Formula; Symmetry; Case; Method; Remark; Result; observed
monoclinic TiBi4; C2/c; (001)-oriented surface, 4.5 Å thin film; r²SCAN; -; surface energy 0.44 J/m²; -
cubic HfAuCuIn; F-43m; -; HSE; -; calculated band gap 0.00 eV; -
tetragonal BeIn2GeN4; I-42m; -; SevenNet-0 (machine-learned potential); -; volume 12.6 Å³ per atom; -
hexagonal Nb4GeC2Sb; P-6m2; (11-20)-oriented surface, 8.2 Å thin film; HSE; doubtful: it includes the strain energy of another functional's geometry; surface energy 2.25 J/m²; -
cubic Ti6IrPd; Pm-3; Co_Ir, 1 in every 4 substituted; PET-OMat-S (machine-learned potential); -; substitution energy 1.83 eV; -
trigonal Cd3Zn3S4Te2; P3m1; Sb_Te (site 2 of 2), 1 in every 8 substituted; optB88-vdW; doubtful: it includes the strain energy of another functional's geometry; substitution energy 1.30 eV; -
rhombohedral Cu6Zn; R-3; (10-11)-oriented surface, 8.5 Å thin film; HSE; -; density of states within about 0.2 eV of the Fermi level 0.269 states/eV per atom; -
monoclinic diarsenic tritelluride; -; -; PET-OMat-S+D3(BJ) (machine-learned potential); -; volume 27.6 Å³ per atom; volume = 28.35 Å³/atom (300 K, diffraction)
monoclinic Pd6Ag5Sn; P2/m; Sn_Ag^{0} (next to 2 Ag, 8 Pd and 2 Sn), 24-site supercell; r²SCAN+SOC; -; density of states within about 0.4 eV of the Fermi level 0.300 states/eV per atom; -
monoclinic Sn2Ge7Si7; Pm; Pb_Sn (next to 3 Ge and 1 Si), 1 in every 4 substituted; r²SCAN+SOC; -; calculated gap between filled and empty levels 0.000 eV; -
rhombohedral Mg2Pd4AuBi; R-3m; (11-20)-oriented surface, 11.3 Å thin film; MVS; -; work function 4.31 eV; -
hexagonal NiZn2Al6; P-62m; -; GGA-PBEsol; without LO-TO splitting; highest zone-center phonon 322 cm⁻¹; -